Compound	Space group	Theory	B0 [GPa]	measured
zinc-blende cadmium(II) selenide	F-43m, #216	GGA-PBEsol	51	CdSe (wurtzite, P63mc): bulk modulus 53 GPa